Computed values

Calculations on BaTaS3 (space group P63/mmc) with r2SCAN yield a cell volume per atom of 23.7 Å^3/atom. Experiment gives it a volume of 23.31 Å³/atom (diffraction).
Calculations on cubic Ga4PN3 (space group P-43m) with PET-OMAD-S (machine-learned potential) yield a cell volume per atom of 13.3 Å^3/atom.
Calculations on monoclinic ordered Sc0.25Ga0.25Al0.5N (space group Pm) with PBEsol yield a cell volume per atom of 11.6 Å^3/atom.
With PET-MAD-S 1.6+D3(BJ) (machine-learned potential), we obtain for α-silicon nitride (space group P31c) (+1.6% biaxial strain in the (11-20) plane) a cell volume per atom of 10.6 Å^3/atom. As measured, unstrained Si3N4 (P31c) has a volume of 10.49 Å³/atom (diffraction).
With PBEsol, we obtain for CoCu (space group P-6m2) (-1% uniaxial strain along [11-20]) a cell volume per atom of 10.9 Å^3/atom.
Calculations on tetragonal CrMoO6 (space group P4mm) with LDA (remark: doubtful: it relaxed to a cell whose proportions differ from the given one's by over 8%) yield a cell volume per atom of 12.8 Å^3/atom.
Calculations on tetragonal RbAlH4 (space group I-4m2) with PBE yield a cell volume per atom of 18.0 Å^3/atom.
With SevenNet-0 (machine-learned potential), we obtain for monoclinic Li3AgC2O6 (space group C2/m) (at 12 GPa) a cell volume per atom of 9.0 Å^3/atom.
Calculations on cubic cesium iodide (CsI) (space group Fm-3m) with PET-OMAD-S (machine-learned potential) yield a cell volume per atom of 55.5 Å^3/atom. When CsI (Pm-3m) is measured, the volume is 47.62 Å³/atom (diffraction).
With MACE-MPA-0 (machine-learned potential), we obtain for orthorhombic Ti2TaCo6Al3 (space group Pmm2) a cell volume per atom of 12.8 Å^3/atom.
With LDA, we obtain for tetragonal NaBaInP2 (space group P-4m2) a cell volume per atom of 31.7 Å^3/atom.
Calculations on tetragonal Sc2In3GaN6 (space group P4mm) (+2.4% uniaxial strain along [001]) with PBE yield a cell volume per atom of 12.2 Å^3/atom.
With vdW-DF-cx, we obtain for zinc blende mercuric selenide a cell volume per atom of 29.4 Å^3/atom. Experiment gives it a volume of 27.98 Å³/atom (diffraction).
With PET-OMat-S (machine-learned potential), we obtain for trigonal Ag2PdSn (space group P3m1) a cell volume per atom of 19.2 Å^3/atom.
With PET-OMat-S+D3(BJ) (machine-learned potential), we obtain for cubic SrPbZrTiO6 (space group F-43m) a cell volume per atom of 13.2 Å^3/atom.
Calculations on hexagonal NbWSe4 (space group P-6m2) (-3% uniaxial strain along [1-100]) with r2SCAN+rVV10 yield a cell volume per atom of 21.1 Å^3/atom.
With PBEsol, we obtain for rhombohedral ordered NaCl0.8Br0.2 (space group R-3m) a cell volume per atom of 22.7 Å^3/atom.
Calculations on rhombohedral LaYSc2O6 (space group R32) (at 4 GPa) with SevenNet-0 (machine-learned potential) yield a cell volume per atom of 12.9 Å^3/atom.
Calculations on LiSbTe2 (space group C2/m) with LDA yield a cell volume per atom of 27.2 Å^3/atom.
With PET-OMAD-S (machine-learned potential), we obtain for CsCl-type LaMg a cell volume per atom of 30.0 Å^3/atom. As measured, LaMg (Pm-3m) has a volume of 31.29 Å³/atom (diffraction).
With PBE, we obtain for SnGeO4 (space group P21212) a cell volume per atom of 10.9 Å^3/atom.
With GFN1-xTB (tight binding), we obtain for rhombohedral ordered Ge0.125Si0.875 (space group R3m) a cell volume per atom of 22.2 Å^3/atom.
Calculations on trigonal InGaNSb (space group P3m1) (+1% biaxial strain in the (0001) plane) with PET-OMat-S (machine-learned potential) yield a cell volume per atom of 22.7 Å^3/atom.
With PET-MAD-S 1.6+D3(BJ) (machine-learned potential), we obtain for orthorhombic KAgAl2F8 (space group Cmmm) a cell volume per atom of 12.3 Å^3/atom.